First-principles data

According to DFT-PBEsol, Nb₃Mo₃Al₂ [#155] (in the W₃Mo₃Al₂ lattice) has a density of states within about 0.2 eV of the Fermi level of 0.875 states/eV per atom.
At the DFT-PBEsol level, HfNiGa [I4mm] shows a density of states within about 0.2 eV of the Fermi level of 0.779 states/eV per atom, a mean Fermi velocity of 3.795 10⁵ m/s, a shear modulus (Hill average) of 55.90 GPa, a Young's modulus (Hill average) of 149.1 GPa, an elastic constant C11 of 186.3 GPa and an elastic constant C12 of 135.2 GPa.
According to DFT-PBEsol, Rh3Sn [Pm-3m] (on the lattice of Ni3Sn) has a density of states within about 0.2 eV of the Fermi level of 0.791 states/eV per atom, a mean Fermi velocity of 4.046 10⁵ m/s, a Drude plasma energy (mean over directions) of 5.899 eV and a resistivity times mean free path, ρλ (mean over directions) of 7.351 10⁻¹⁶ Ω m².
According to DFT (LDA), HfZr₂TiN₄ [#187] has a density of states within about 0.2 eV of the Fermi level of 0.279 states/eV per atom.
According to WC, VZn₂ [#191] (in the VCu₂ lattice) has a density of states within about 0.2 eV of the Fermi level of 0.949 states/eV per atom, a mean Fermi velocity of 3.402 10⁵ m/s, a spin polarisation near the Fermi level of 25.60 % and a largest spin moment on one atom of 0.840 μB.
According to LDA (VWN), VCo₂Al [#225] has a density of states within about 0.2 eV of the Fermi level of 0.781 states/eV per atom, a mean Fermi velocity of 1.997 10⁵ m/s, a spin polarisation near the Fermi level of 41.40 % and a largest spin moment on one atom of 0.799 μB. As measured, it has an ordered moment of 0.92 μB (for Co).
According to DFT-PBEsol, MgLaPd₂Si [#119] has a density of states within about 0.2 eV of the Fermi level of 0.629 states/eV per atom, a shear modulus (Hill average) of 10.52 GPa, a Young's modulus (Hill average) of 30.51 GPa, an elastic constant C11 of 124.6 GPa, an elastic constant C12 of 90.06 GPa and an elastic constant C13 of 92.00 GPa.
According to DFT-HSE06, TiLi [#129] (remark: doubtful) has a density of states within about 0.2 eV of the Fermi level of 0.654 states/eV per atom and a mean Fermi velocity of 3.338 10⁵ m/s.
According to r2SCAN+SOC, V₂PdGa [#123] has a density of states within about 0.2 eV of the Fermi level of 0.886 states/eV per atom and a mean Fermi velocity of 3.419 10⁵ m/s.
At the DFT-r2SCAN level, MgYPd₂ [#225] (in the MgYAu₂ lattice) shows a density of states within about 0.2 eV of the Fermi level of 0.491 states/eV per atom and a mean Fermi velocity of 7.295 10⁵ m/s.
At the DFT-r2SCAN level, Co₃Si [#194] (+2.4% uniaxial strain parallel to [0001]) shows a density of states within about 0.2 eV of the Fermi level of 0.923 states/eV per atom, an energy relative to the unstrained cell of 8.151 meV/atom and a uniaxial stress, positive in tension of 10.46 GPa.
At the rev-vdW-DF2 level, YAu₂ [#139] (in the HfAu₂ lattice) shows a density of states within about 0.2 eV of the Fermi level of 0.327 states/eV per atom and a mean Fermi velocity of 6.970 10⁵ m/s.
At the optB88-vdW level, NbPtAl₂ [#123] (+1.5% uniaxial strain parallel to [001]) shows a density of states within about 0.2 eV of the Fermi level of 0.460 states/eV per atom, a mean Fermi velocity of 4.347 10⁵ m/s and a uniaxial stress, positive in tension of 0.703 GPa.
According to DFT-r2SCAN, Sc₂In₂S [#166] (-0.5% uniaxial strain parallel to [112̄0]) has a density of states within about 0.2 eV of the Fermi level of 0.611 states/eV per atom, an energy relative to the unstrained cell of 0.144 meV/atom and a uniaxial stress, positive in tension of -0.391 GPa.
At the DFT-HSE06 level, Cu3AlS4 [I-42m] (+1.5% uniaxial strain along [001]) shows a density of states within about 0.2 eV of the Fermi level of 0.568 states/eV per atom, an energy relative to the unstrained cell of 0.316 meV/atom and a uniaxial stress, positive in tension of 0.586 GPa.
At the DFT-HSE06 level, PdSb₂ [#58] (-2.4% uniaxial strain parallel to [010]) shows a density of states within about 0.2 eV of the Fermi level of 0.306 states/eV per atom, an energy relative to the unstrained cell of 7.070 meV/atom and a uniaxial stress, positive in tension of -4.130 GPa.